Simulation summary

We ran DFT-HSE06 on rutile VO2 (space group P42/mnm) (at 10 GPa) and found that its largest local magnetic moment (spin contribution) is 0.881 μB.
When unstrained BN (P63/mmc) is measured, the volume is 9.04 Å³/atom (diffraction). When h-boron nitride (space group P63/mmc, #194) (+0.5% [11-20] uniaxial strain) is calculated with r²SCAN+rVV10, the average volume per atom is 8.8 Å³/atom.
When hexagonal Pd2Ge is calculated with DFT-HSE06, the average volume per atom is 14.9 Å³/atom.
We ran DFT-r2SCAN on Ir2RhAg (space group Pmm2, #25) and found that its dimensionless electron–phonon coupling λ_el-ph is 0.372 and its average distance an electron travels between collisions at 300 K is 5.636 nm.
When InSiTe3 (space group P-31m, #162) is calculated with r²SCAN+D3(BJ), the calculated energy gap is 0.67 eV.
When Ba2SrLa3Ca6 (space group I4mm, #107) is calculated with DFT-r2SCAN, the enthalpy of formation is 0.08 eV per atom.
When Au2AsPS8 (space group C2, #5) is calculated with DFT-PBEsol, the lowest Γ-point phonon frequency excluding acoustic modes (imaginary reported as negative) is 63.63 1/cm.
We ran DFT-PBEsol on orthorhombic calcium metagermanate perovskite ((100) plane strained biaxially by -2.25%, remaining dimensions unchanged) (remark: without LO-TO splitting) and found that its highest Γ-point phonon frequency is 808 1/cm.
Measurements on BiInS3 (Pnma) find a band gap of 1.3 eV (film, 500 nm, optical absorption). We ran MGGAC on BiInS3 (space group P21/m, #11) and found that its calculated energy gap is 1.93 eV.
We ran DFT-HSE06 on MgZr2C (space group R3m, #160) (remark: doubtful: it includes the strain energy of another functional's geometry) and found that its enthalpy of formation is -0.56 eV per atom.
When Al4NPAs2 (space group Amm2) (on the lattice of Ga4NPAs2) is calculated with DFT-PBEsol (remark: without LO-TO splitting), the highest Γ-point phonon frequency is 534 1/cm.
We ran r²SCAN+D4+SOC on AgZn2InO4 (space group I-42m, #121) (-2% [110] uniaxial strain) and found that its average volume per atom is 13.6 Å³/atom.
Measurements on GaP (P63mc) find a band gap of 2.19 eV (nanostructure, film, 10 K, photoluminescence excitation). We ran evGW0@PBEsol on wurtzite GaP (space group P63mc) (at 2 GPa) and found that its calculated direct band gap is 2.341 eV.
When Ta5Pt (space group Cmmm) is calculated with EAM (force field), the average volume per atom is 17.9 Å³/atom.
We ran AM05 on Ti4TaAg3Al2 (space group P4mm, #99) (at the lattice parameters of Ti4TaRu3Al2) and found that its electronic density of states near the Fermi level (within about 0.2 eV) is 1.075 states/eV per atom, its spin polarization around the Fermi energy is 0.17 % and its largest local magnetic moment (spin contribution) is 0.286 μB.
When AlTe (aluminum monotelluride) (space group C2/m, #12) is calculated with DFT-r2SCAN, the electronic density of states near the Fermi level (within about 0.4 eV) is 0.403 states/eV per atom.
When Ba2AuIn3 (space group Cm) (-3% biaxial strain in the (001) plane) is calculated with DFT-r2SCAN, the lattice parameter along the a axis is 11.55 Å, the b is 4.914 Å, the c-axis length is 8.327 Å, the ρ is 7.501 g/cm³, the ⟨d_NN⟩ is 3.072 Å and the distance from indium to the closest atom in its first coordination shell is 2.886 Å.
We ran DFT (LDA) on ordered Mo0.5W2.5RuCN (space group C2, #5) and found that its calculated energy gap is 0.00 eV.
We ran r²SCAN+D3(BJ) on Pd4AuGaP (space group P4/mmm, #123) and found that its enthalpy of formation is -0.50 eV per atom.
We ran DFT-PBEsol on SnGeSi4 (space group P3m1, #156) and found that its c44 is 44.76 GPa, its polycrystalline Poisson's ratio ν (Hill average) is 0.230, its empirical Vickers hardness estimate is 7.576 GPa, its polycrystalline longitudinal elastic wave velocity v_l is 6.208 km/s, its v_t (polycrystal) is 3.676 km/s and its Θ_D (elastic) is 428.5 K.
When Mg3Cu2Sn (space group P4/mmm, #123) is calculated with DFT-r2SCAN, the average volume per atom is 18.0 Å³/atom.
When K2LiScBr6 (space group I4/m, #87) is calculated with DFT-PBEsol, the enthalpy of formation is -1.85 eV per atom.
When SnTe (space group R3m) is calculated with DFT (LDA), the largest normal-mode wavenumber at the simulation cell's Brillouin-zone center is 90.80 1/cm.
We ran DFT-r2SCAN on CaAgCu (space group P4/nmm, #129) (at the lattice parameters of CaMgCu) and found that its ⟨d_NN⟩ is 2.840 Å and its mean Ag-site bond distance (CN = 8) is 2.850 Å.
When ZrTa2MoSi2 (space group Cm, #8) is calculated with DFT-r2SCAN, the dimensionless electron–phonon coupling λ_el-ph is 0.360 and the average distance an electron travels between collisions at 300 K is 4.422 nm.
When CaSWO6 (space group P3, #143) is calculated with rMS-RPBEl, the enthalpy of formation is -1.86 eV per atom.
When SrPb3S4 (space group R-3m, #166) (-0.5% [1-100] uniaxial strain) is calculated with DFT-r2SCAN, the average transverse strain is 0.155 %.
We ran r²SCAN+rVV10 on ordered PtS0.5Se1.25Te0.25 (space group P3m1, #156) and found that its electronic density of states near the Fermi level (within about 0.4 eV) is 0.253 states/eV per atom.
We ran PBEsol+DMFT on HfTi2Hg3 (space group P4/mmm, #123) and found that its largest local d moment surviving at long times in the paramagnet is 0.466 μB, its maximum instantaneous local moment of a d shell is 1.814 μB and its quasiparticle mass renormalization is 1.330.
We ran DFT-PBEsol on MgAg2SiSe2S2 (space group Pc, #7) and found that its electron effective mass is 0.17 mₑ.
We ran DFT-r2SCAN on BiGaSeO6 (space group P312, #149) (remark: without LO-TO splitting) and found that its highest Γ-point phonon frequency is 697 1/cm.
We ran DFT-r2SCAN on Cu2CdGeTe4 (space group I-42m, #121) (-1.6% [001] uniaxial strain) (remark: doubtful: the gap is so narrow that the bands may be crossed or inverted) and found that its calculated energy gap is 0.14 eV.